{"formula": "triclinic Al5GaP5As", "sg": "P1", "xc": "HSE06", "average volume per atom [Å³ per atom]": 20.9}
{"formula": "orthorhombic Sb2O2Se", "sg": "Immm", "case": "at 0.5 GPa", "xc": "r2SCAN", "average volume per atom [Å³ per atom]": 20.6}
{"formula": "tetragonal WFeNi6", "sg": "P4/mmm", "case": "at 10 GPa", "xc": "EAM (force field)", "average volume per atom [Å³ per atom]": 10.8}
{"formula": "trigonal PbBi2O6", "sg": "P-31m", "xc": "PBEsol", "average volume per atom [Å³ per atom]": 16.0}
{"formula": "hexagonal SrTiB4", "sg": "P6/mmm", "xc": "SOGGA", "average volume per atom [Å³ per atom]": 10.6}
{"formula": "triclinic C4H5BrClN3", "sg": "P-1", "measured": "volume 11.97 Å³/atom (158 K, diffraction)", "xc": "PET-OMAD-S+D3(BJ) (machine-learned potential)", "average volume per atom [Å³ per atom]": 11.2}
{"formula": "cubic Co2AlSi", "sg": "Fm-3m", "case": "no spin", "xc": "OFR2", "average volume per atom [Å³ per atom]": 10.6}
{"formula": "Heusler MnCo2Si", "sg": "Fm-3m", "case": "+1.6% biaxial strain in the (001) plane", "measured": "unstrained MnCo2Si (Fm-3m): volume 11.09 Å³/atom (diffraction)", "xc": "PET-OMat-S (machine-learned potential)", "average volume per atom [Å³ per atom]": 11.3}
{"formula": "Au3Mg4", "sg": "I4/mmm", "case": "+2.4% biaxial strain in the (110) plane", "xc": "PET-OMat-S (machine-learned potential)", "average volume per atom [Å³ per atom]": 19.6}
{"formula": "rhombohedral WPt3", "sg": "R-3m", "xc": "MACE-MPA-0 (machine-learned potential)", "average volume per atom [Å³ per atom]": 15.7}
{"formula": "monoclinic Ag4Sn", "sg": "C2/m", "case": "+3.6% biaxial strain in the (100) plane", "xc": "r2SCAN", "average volume per atom [Å³ per atom]": 18.7}
{"formula": "orthorhombic CH3GeNO", "sg": "Pnma", "case": "at 6 GPa", "xc": "HSE06+D3", "average volume per atom [Å³ per atom]": 9.8}
{"formula": "Ag3SO4F", "sg": "P-43m", "case": "-3.6% biaxial strain in the (001) plane", "xc": "PBEsol", "average volume per atom [Å³ per atom]": 13.4}
{"formula": "tetragonal K5PdAgO2", "sg": "P4/mmm", "xc": "r2SCAN", "average volume per atom [Å³ per atom]": 29.0}
{"formula": "tetragonal Cs2NaScCl6", "sg": "P4/mmm", "case": "P4/mmm order with 67% unlike pairs", "xc": "HSE06", "average volume per atom [Å³ per atom]": 30.1}
{"formula": "cubic Au3Si", "sg": "Pm-3m", "xc": "HSE06", "average volume per atom [Å³ per atom]": 17.0}
{"formula": "trigonal Pb3ZnSeTe3", "sg": "P3m1", "xc": "PET-OMat-S (machine-learned potential)", "average volume per atom [Å³ per atom]": 40.1}
{"formula": "Zr5Al4", "sg": "P63/mcm", "xc": "PET-OMat-S (machine-learned potential)", "average volume per atom [Å³ per atom]": 20.0}
{"formula": "rhombohedral ReF6", "sg": "R-3", "case": "at 1 GPa", "xc": "HSE06+D3(BJ)", "average volume per atom [Å³ per atom]": 13.9}
{"formula": "rhombohedral Nb2Os3Co", "sg": "R-3m", "xc": "PBEsol", "average volume per atom [Å³ per atom]": 14.8}
{"formula": "KNaTa2O6", "sg": "Amm2", "case": "+4.5% biaxial strain in the (001) plane", "xc": "PBEsol", "average volume per atom [Å³ per atom]": 13.2}
{"formula": "monoclinic NaIn2Br3", "sg": "C2/c", "case": "C2 order with 56% unlike pairs", "xc": "HSE06", "average volume per atom [Å³ per atom]": 34.2}
{"formula": "trigonal Hg2MgTe3", "sg": "P-3m1", "xc": "HSE06", "average volume per atom [Å³ per atom]": 27.6}
{"formula": "cubic Fe12Mn3Ni", "sg": "Pm-3m", "xc": "PET-OMat-S (machine-learned potential)", "average volume per atom [Å³ per atom]": 11.3}